crystal, space group, system, functional, remark, result, experimental value
36H-SiC, -, +0.5% biaxial strain in the (0001) plane, DFT-PBEsol, -, volume 10.4 Å³/atom, unstrained SiC (P3m1): volume 10.33 Å³/atom (diffraction)
trigonal RbLiSnF₆, "P312, no. 149", -, optB86b-vdW, -, theoretical energy gap 5.65 eV, -
hexagonal CrIr₅, "P6̄2m, no. 189", -, vdW-DF3-opt1, -, theoretical energy gap 0.00 eV, -
Al5N4P, I-4m2, -, DFT-r2SCAN, -, cell parameter a 3.252 angstrom; lattice constant c 22.66 angstrom; density ρ 3.074 g/cm³; average distance from each atom to its closest neighbor 1.956 angstrom, -
Ba3SrFe2Se9, P3m1, -, DFT-PBEsol, not the ground state, magnetic moment 0.00 μB per atom, -
rhombohedral Hf₂Ti₂Cr₃N₇, "R3m, no. 160", at 6 GPa, DFT-r2SCAN, doubtful, electronic density of states near the Fermi level (within about 0.4 eV) 0.266 states/eV per atom; spin polarisation near the Fermi level -35.90 %; largest atomic spin magnetic moment 2.422 μB, -
tetragonal CrPt₆In, "P4/mmm, no. 123", -, DFT-PBEsol, -, theoretical energy gap 0.00 eV, -
rhombohedral Pb₂S₃, "R3̄, no. 148", -, DFT-HSE06, -, theoretical energy gap 0.71 eV, -
tetragonal Sc₂CrNi₉, "P4/mmm, no. 123", "+1.5% uniaxial strain along [001], other dimensions held", PBEsol+DMFT, -, maximum dynamically screened moment of a d shell in the paramagnetic state 1.761 μB; largest instantaneous d-electron local moment 2.668 μB; mass enhancement factor 2.427, -
Rh, Fm-3m, -, TM, -, electronic density of states near the Fermi level (within about 0.2 eV) 1.317 states/eV per atom; avg. Fermi velocity v_F 6.058 10⁵ m/s, -
hexagonal NaSrSb, "P6₃/mmc, no. 194", -, MACE-MPA-0 (machine-learned potential), -, volume 31.4 Å³/atom, -
BaSr2S3, C2/m, -, MACE-MPA-0 (machine-learned potential), -, volume 29.9 Å³/atom, -
triclinic TaNb₂MoC₄, "P1, no. 1", P1 order, DFT-r2SCAN, -, density ρ 9.613 g/cm³; average distance from each atom to its closest neighbor 2.176 angstrom; cell parameter a 5.436 angstrom; unit-cell edge length b 6.283 angstrom; lattice constant c 6.310 angstrom, -
Mn6CN2, P-31m, at 5 GPa, PBEsol+DMFT, -, maximum dynamically screened moment of a d shell in the paramagnetic state 1.403 μB; largest instantaneous d-electron local moment 2.399 μB; mass enhancement factor 3.093, -
tetragonal Mg₃Lu₄Al, "P4/mmm, no. 123", +2.4% biaxial strain in the (001) plane, DFT-r2SCAN, -, volume 25.0 Å³/atom, -
tetragonal SnSe, "I4/mmm, no. 139", -, rev-vdW-DF2, -, volume 28.9 Å³/atom, SnSe (Fm-3m): volume 27.27 Å³/atom (diffraction)
Ag3GeF7, R3m, -, DFT-HSE06, -, theoretical energy gap 2.65 eV, -
In2Al2NAs3, P3m1, -, DFT-PBEsol, -, R at 589 nm 33.03 %; refractive index at a wavelength of 589 nm 3.634; k (589 nm) 0.479; refractive index at a wavelength of 193 nm 1.349; k (193 nm) 2.417, -
tetragonal Ni₉ZnSn₂, "P4/mmm, no. 123", -, DFT-r2SCAN, doubtful: it includes the strain energy of another functional's geometry, ΔH_f -0.12 eV/atom, -
rhombohedral CaPt₄In₂Sn, "R3̄m, no. 166", -, SOGGA, -, volume 18.0 Å³/atom, -
tetragonal ZnIn₂GeO₆, "P4/mmm, no. 123", -, DFT-PBEsol, -, electronic density of states near the Fermi level (within about 0.2 eV) 0.179 states/eV per atom, -
triclinic C₆H₅NO₂, "P1̄, no. 2", at 1 GPa, mBEEF, -, theoretical energy gap 3.54 eV, -
tetragonal ordered Ga₀.₂Al₀.₈N, "I4/m, no. 87", -, PET-MAD-S 1.6 (machine-learned potential), -, volume 8.5 Å³/atom, -
monoclinic Mg₂Pb₅S₅Se₂, "Cm, no. 8", -1% uniaxial strain along [010], DFT-PBEsol, -, CBM effective mass 0.23 m_e, -
hexagonal RhRu₇, "P6̄m2, no. 187", at 10 GPa, DFT-PBEsol, -, volume 14.1 Å³/atom, -
monoclinic Hf₃Ta₄N₇, "C2/m, no. 12", -, SOGGA, -, volume 10.8 Å³/atom, -
tetragonal Fe₄Pt₅Ni, "P4/mmm, no. 123", at 6 GPa, PET-OMat-S (machine-learned potential), -, volume 12.8 Å³/atom, -
Pd3Cu3Au2, Cmmm, +2% biaxial strain in the (001) plane, DFT-r2SCAN, -, cell parameter a 7.607 angstrom; unit-cell edge length b 8.000 angstrom; lattice constant c 3.822 angstrom; density ρ 12.91 g/cm³; average distance from each atom to its closest neighbor 2.666 angstrom; minimum distance from Cu to its nearest neighbors 2.603 angstrom, -
rhombohedral Ga₃In₄As₄Sb₃, "R3m, no. 160", at 6 GPa, DFT-HSE06, -, theoretical energy gap 0.93 eV, -
Fe3CoSi4, R3, -, OFR2, -, magnetic moment 0.32 μB per atom, -
tetragonal VRh₂, "I4/mmm, no. 139", -, MACE-MPA-0 (machine-learned potential), -, VRH shear modulus G 95.07 GPa; Young's modulus E in the Hill approximation 248.5 GPa; second-order elastic constant C11 375.2 GPa; second-order elastic constant C12 96.47 GPa; second-order elastic constant C13 159.1 GPa; second-order elastic constant C33 352.0 GPa, -
monoclinic C₁₄H₂₄N₂NiO₁₅P₄, "C2/c, no. 15", "+2% biaxial strain in the (001) plane, other dimensions held", N12-SX, -, largest atomic spin magnetic moment 1.704 μB, -